Simulation summary

Formula & Symmetry & Functional & Result & lab value \\
\hline
orthorhombic silicon(IV) sulfide & - & r2SCAN+rVV10 & highest mode slope 4.5 cm-1/GPa; highest mode Gruneisen parameter 0.09; least Gruneisen parameter of modes from 50 cm-1 -0.2; bulk modulus 12 GPa & - \\
tetragonal Ta$_{4}$NiP & P4/mcc & r²SCAN & highest mode slope 3.1 cm-1/GPa; highest mode Gruneisen parameter 1.90; least Gruneisen parameter of modes from 50 cm-1 1.2; bulk modulus 235 GPa & - \\
chalcopyrite silver aluminum ditelluride & - & r2SCAN+rVV10 & highest mode slope 7.2 cm-1/GPa; highest mode Gruneisen parameter 1.13; least Gruneisen parameter of modes from 50 cm-1 -0.3; bulk modulus 50 GPa & - \\
rhombohedral Ca$_{3}$FeRhO$_{6}$ & R$\bar{3}$c & r2SCAN+U & highest mode slope 4.6 cm-1/GPa; highest mode Gruneisen parameter 0.95; least Gruneisen parameter of modes from 50 cm-1 0.85; bulk modulus 136 GPa & - \\
Rb2HgSnTe4 & I-42m & r2SCAN+rVV10 & highest mode slope 2.9 cm-1/GPa; highest mode Gruneisen parameter 0.31; least Gruneisen parameter of modes from 50 cm-1 0.1; bulk modulus 20 GPa & - \\
tetragonal CuAuGa$_{4}$ & P4/mmm & r²SCAN & highest mode slope 5.3 cm-1/GPa; highest mode Gruneisen parameter 2.20; least Gruneisen parameter of modes from 50 cm-1 1.3; bulk modulus 90 GPa & - \\
Ni2CuSn & Fm-3m & r²SCAN & highest mode slope 2.9 cm-1/GPa; highest mode Gruneisen parameter 2.12; least Gruneisen parameter of modes from 50 cm-1 2.12; bulk modulus 169 GPa & - \\
orthorhombic Ta$_{2}$Pt$_{3}$S$_{8}$ & Pbam & r²SCAN & highest mode slope 8.2 cm-1/GPa; highest mode Gruneisen parameter 0.59; least Gruneisen parameter of modes from 50 cm-1 -0.01; bulk modulus 29 GPa & - \\
orthorhombic ordered W$_{0.5}$Mo$_{0.5}$O$_{3}$ & Amm2 & r²SCAN & highest mode slope 6.2 cm-1/GPa; highest mode Gruneisen parameter 0.77; bulk modulus 122 GPa & - \\
C40 NbSi2 & P6222 & r²SCAN & highest mode slope 3.2 cm-1/GPa; highest mode Gruneisen parameter 1.46; least Gruneisen parameter of modes from 50 cm-1 0.4; bulk modulus 182 GPa & bulk modulus 191.5 GPa (single crystal, resonant ultrasound spectroscopy) \\
monoclinic ScSbS$_{3}$ & P2$_{1}$/m & r2SCAN+rVV10 & highest mode slope 3.7 cm-1/GPa; highest mode Gruneisen parameter 0.35; least Gruneisen parameter of modes from 50 cm-1 0.0; bulk modulus 32 GPa & - \\
hexagonal NdAuGe & P6$_{3}$mc & r²SCAN & highest mode slope 3.2 cm-1/GPa; highest mode Gruneisen parameter 1.46; least Gruneisen parameter of modes from 50 cm-1 1.12; bulk modulus 86 GPa & - \\
cubic VFe & Pm$\bar{3}$m & r²SCAN & highest mode slope 3.2 cm-1/GPa; highest mode Gruneisen parameter 1.76; least Gruneisen parameter of modes from 50 cm-1 1.76; bulk modulus 111 GPa & bulk modulus 176 GPa (ultrasonic pulse-echo) \\
L12 ScPt$_{3}$ & Pm$\bar{3}$m & r²SCAN & highest mode slope 2.7 cm-1/GPa; highest mode Gruneisen parameter 2.60; least Gruneisen parameter of modes from 50 cm-1 2.5; bulk modulus 219 GPa & - \\
rhombohedral Ca$_{4}$RuO$_{6}$ & R$\bar{3}$c & r²SCAN & highest mode slope 4.9 cm-1/GPa; highest mode Gruneisen parameter 0.89; least Gruneisen parameter of modes from 50 cm-1 0.75; bulk modulus 117 GPa & - \\
Nb2Co2InSb & I-42d & r²SCAN & highest mode slope 2.5 cm-1/GPa; highest mode Gruneisen parameter 1.45; least Gruneisen parameter of modes from 50 cm-1 0.95; bulk modulus 167 GPa & - \\
sulvanite copper niobium selenide & P$\bar{4}$3m & r²SCAN & highest mode slope 1.8 cm-1/GPa; highest mode Gruneisen parameter 0.22; least Gruneisen parameter of modes from 50 cm-1 -0.2; bulk modulus 38 GPa & - \\
BaRu2Xe5F22 & Fmmm & r²SCAN & highest mode slope 2.5 cm-1/GPa; highest mode Gruneisen parameter 0.07; least Gruneisen parameter of modes from 50 cm-1 -0.01; bulk modulus 18 GPa & - \\
tetragonal Sr$_{3}$Sc$_{2}$O$_{6}$ & I4/mmm & r²SCAN & highest mode slope 4.7 cm-1/GPa; highest mode Gruneisen parameter 0.78; least Gruneisen parameter of modes from 50 cm-1 0.39; bulk modulus 113 GPa & - \\
hexagonal ZrMn$_{6}$Sn$_{6}$ & P6/mmm & r²SCAN & highest mode slope 6.1 cm-1/GPa; highest mode Gruneisen parameter 1.54; least Gruneisen parameter of modes from 50 cm-1 0.3; bulk modulus 68 GPa & - \\
cubic lutetium digermanate & - & r²SCAN & highest mode slope 5.2 cm-1/GPa; highest mode Gruneisen parameter 1.51; least Gruneisen parameter of modes from 50 cm-1 0.3; bulk modulus 226 GPa & - \\
monoclinic CuCdAlTe$_{3}$ & Cm & r2SCAN+rVV10 & highest mode slope 7.3 cm-1/GPa; highest mode Gruneisen parameter 1.16; least Gruneisen parameter of modes from 50 cm-1 -1.2; bulk modulus 52 GPa & - \\
orthorhombic Ba$_{2}$Sn & Pnma & r²SCAN & highest mode slope 8.2 cm-1/GPa; highest mode Gruneisen parameter 1.60; least Gruneisen parameter of modes from 50 cm-1 0.1; bulk modulus 21 GPa & - \\
Sr2CaO3 & Fddd & r²SCAN & highest mode slope 5.0 cm-1/GPa; highest mode Gruneisen parameter 1.02; least Gruneisen parameter of modes from 50 cm-1 0.3; bulk modulus 99 GPa & - \\
tetragonal ordered InSb$_{0.5}$P$_{0.5}$ & I$\bar{4}$2d & r2SCAN+rVV10 & highest mode slope 8.0 cm-1/GPa; highest mode Gruneisen parameter 1.44; least Gruneisen parameter of modes from 50 cm-1 -0.5; bulk modulus 57 GPa & - \\
AgMg2GaSe4 & I-42m & r2SCAN+rVV10 & highest mode slope 9.2 cm-1/GPa; highest mode Gruneisen parameter 1.75; least Gruneisen parameter of modes from 50 cm-1 -1.0; bulk modulus 55 GPa & - \\
rhombohedral Fe$_{3}$ZnC & R$\bar{3}$m & r²SCAN & highest mode slope 5.2 cm-1/GPa; highest mode Gruneisen parameter 1.11; least Gruneisen parameter of modes from 50 cm-1 0.78; bulk modulus 160 GPa & - \\
trigonal Bi$_{2}$SbSe$_{3}$ & P$\bar{3}$m1 & r2SCAN+rVV10 & highest mode slope 0.2 cm-1/GPa; highest mode Gruneisen parameter 0.04; least Gruneisen parameter of modes from 50 cm-1 0.04; bulk modulus 30 GPa & - \\
Ag4P2S7 & C2/c & r²SCAN & highest mode slope 4.2 cm-1/GPa; highest mode Gruneisen parameter 0.25; least Gruneisen parameter of modes from 50 cm-1 -0.1; bulk modulus 33 GPa & - \\
Sn(SeO3)2 & P21/c & r²SCAN & highest mode slope 6.2 cm-1/GPa; highest mode Gruneisen parameter 0.25; least Gruneisen parameter of modes from 50 cm-1 -0.3; bulk modulus 36 GPa & - \\
tetragonal BaGd$_{2}$Sc$_{2}$O$_{7}$ & P4$_{2}$/mnm & r²SCAN & highest mode slope 6.3 cm-1/GPa; highest mode Gruneisen parameter 1.30; least Gruneisen parameter of modes from 50 cm-1 0.53; bulk modulus 148 GPa & - \\
Ba4Nb2O9 & P63/m & r²SCAN & highest mode slope 7.2 cm-1/GPa; highest mode Gruneisen parameter 0.73; least Gruneisen parameter of modes from 50 cm-1 -2.5; bulk modulus 80 GPa & - \\